Q: What does PBE+U give for RbV3O6F in #148?
A: The lattice parameter a is 9.231 Å and the c is 10.77 Å.

In experiments on NiSb2 (Pnnm), a = 5.17, b = 6.31, c = 3.83 Å (on the paper's own axes). In experiments on unstrained NiSb2 (nisbite, Pnnm), the density is 8 g/cm³ (calculated from X-ray cell).
Task: estimate the PBE result for NiSb2 in Pnnm (-1.5% biaxial strain in the (010) plane).
Answer: lattice parameter a 5.143 Å, lattice constant b 6.424 Å, c 3.837 Å, mass per unit volume 7.917 g/cm^3, nearest-neighbor distance averaged over all atoms 2.553 Å and shortest Ni nearest-neighbour distance 2.553 Å

Task: estimate the PBE result for Li2TaAsO6 in #148.
Answer: lattice parameter a 5.055 Å, c 13.37 Å, mass per unit volume 6.157 g/cm^3 and nearest-neighbor distance averaged over all atoms 1.894 Å

Task: estimate the PBE+U result for MgV3Mn4O12 in #148.
Answer: lattice parameter a 10.64 Å and c 6.500 Å